compound & symmetry & system & theory & remark & result & measured \\
\hline
CsSbF4(100) surface & C2, no. 5 & 15.1 Å slab & r2SCAN+D3(BJ)-ATM & - & E_vac − E_CBM 2.21 eV & - \\
Nb2CrMn(110) surface & Fm-3m, no. 225 & 4.3 Å slab & LDA & doubtful: it includes the strain energy of another functional's geometry & surface energy 3.02 J m-2 & - \\
Mg3ZnAl3Ge2(10-10) surface & P-62m, no. 189 & 5.8 Å slab & PET-OMat-S (machine-learned potential) & - & surface energy 0.77 J m-2 & - \\
wurtzite BP & - & - & HSE06 & - & unit cell dimension a 3.179 Å; length of lattice vector c 5.272 Å; ρ 3.007 g cm⁻³; mean nearest-neighbor separation 1.951 Å; mean separation ⟨d⟩ between phosphorus and its 4 closest neighbors 1.957 Å & BP (F-43m): density 2.9 g/cm³ \\
CuSe2(0001) surface & P63/mmc, no. 194 & 9.7 Å slab & r2SCAN & - & density of states within about 0.2 eV of the Fermi energy 0.962 states/eV per atom & - \\
AgTl3Te2(010) surface & P21/c, no. 14 & 11.1 Å slab & sX-LDA & doubtful: differences from other cells or methods may come from unequal k-meshes, smearings or other settings & E_vac − E_CBM 3.90 eV & - \\
wurtzite-derived Mg2PN3 & - & Ga_P center, 1-in-6 replacement & HISS & - & calculated maximum gap around the Fermi energy 3.252 eV; net spin magnetisation per cell 2 μB; largest local magnetic moment (spin contribution) 0.630 μB & undoped Mg2PN3 (Cmc21): band gap 5.3 eV (powder, N K-edge X-ray emission and absorption spectroscopy) \\
CaAl4(100) surface & I4/mmm, no. 139 & 6.4 Å slab & HISS & - & WF 4.19 eV & - \\
BaMnRhP2(100) surface & I-4m2, no. 119 & 7.8 Å slab & HSE06 & - & magnetization M 0.63 μB per atom & - \\
La3GeS2(11-20) surface & P-3m1, no. 164 & 10.6 Å slab & PBEsol & - & surface energy 1.11 J m-2 & - \\
In5Al & Cmmm, no. 65 & neutral Va_In center (site 3 of 3), In-rich environment, 36 atoms per supercell & PBEsol & doubtful & energy of formation 0.18 eV & - \\
Ca6SeTe5 & C2/m, no. 12 & - & r2SCAN & - & m_h* (harmonic average over directions) 0.366 mₑ & - \\